At the LAK level, Zn2SnGeO6 (space group C2/m, No. 12) ([001] axis strained uniaxially by -2%) shows a theoretical band gap of 2.44 eV.
At the rev-vdW-DF2 level, PbSnSSe (space group Amm2) (-2% uniaxial strain along [100]) (remark: doubtful: the result may have an error that comes from the set-up or the analysis) shows a mean electron mass of 0.22 electron masses.
According to PBE+D3(BJ), WNb3S7Se (space group P3m1, No. 156) has an energy of formation of -1.05 eV per atom.
At the PET-OMAD-S (machine-learned potential) level, GaAl4Sb5 (space group Imm2) (-2.25% biaxial strain in the (010) plane) shows an energy relative to the unstrained cell of 9.710 meV/atom and a mean in-plane stress, positive in tension of -2.399 GPa.
According to PBE, alpha-cristobalite germanium(IV) oxide has a density of 3.685 g/cm³, a mean distance to the nearest neighbour of 1.779 Å, a lattice constant a of 5.078 Å, a lattice constant c of 7.313 Å and a shortest distance from Ge to another atom of 1.779 Å. When it is measured, a = 4.99, c = 7.06 Å (α-cristobalite type). When GeO2 (phase not stated) is measured, the density is 4.228 g/cm³ (298 K).
At the MACE-MPA-0+D3(BJ) (machine-learned potential) level, MgAl2S2Se2 (space group R-3m, No. 166) ((0001) plane strained biaxially by -2.4%, remaining dimensions unchanged) shows an energy relative to the unstrained cell of 11.21 meV/atom and a mean in-plane stress, positive in tension of -3.572 GPa.
At the r²SCAN level, SiSn (space group Cm) shows a volume of 26.9 Å³ per atom.
According to LDA+U, copper difluoride (CuF2) (space group Pbca, No. 61) (+1% [100] uniaxial strain, lateral dimensions fixed) has a largest spin moment on one atom of 0.775 μB, an energy relative to the unstrained cell of 0.544 meV/atom and a uniaxial stress, positive in tension of 1.752 GPa. As measured, unstrained CuF2 (monoclinic distorted rutile, P21/c) has an ordered moment of 0.75 μB (for Cu, neutron powder diffraction).
According to PBE, WZrSi2 (space group Pmc21) has an energy of formation of -0.36 eV per atom.
At the MACE-MPA-0+D3(BJ) (machine-learned potential) level, Ga2AlSb3 (space group P3m1, No. 156) shows a bulk modulus of 57 GPa.
According to PBE, CoRu (space group Pm-3m, No. 221) has a density of states within about 0.2 eV of the Fermi level of 1.746 states/eV per atom, a mean Fermi velocity of 3.147 10⁵ m/s, a spin polarisation near the Fermi level of -46.84 % and a largest spin moment on one atom of 1.395 μB.
At the PBEsol level, RbMg4ScAs4 (space group P2/m, No. 10) shows a volume of 23.3 Å³ per atom.
At the RPBE level, Cs2PbSnCl6 (space group P4/m) shows an energy of formation of -1.74 eV per atom.
At the PET-OMAD-S (machine-learned potential) level, Ca3CdO4 (space group Cmmm, No. 65) (-1.5% [100] uniaxial strain, lateral dimensions fixed) shows an energy relative to the unstrained cell of 1.903 meV/atom and a uniaxial stress, positive in tension of -3.087 GPa.
At the LAK level, ordered Sn0.5Ge0.5 (space group I-4m2, No. 119) shows a volume of 24.7 Å³ per atom.
At the LDA level, ReSSe (space group P3m1, No. 156) (remark: doubtful: it includes the strain energy of another functional's geometry) shows an energy of formation of -0.29 eV per atom.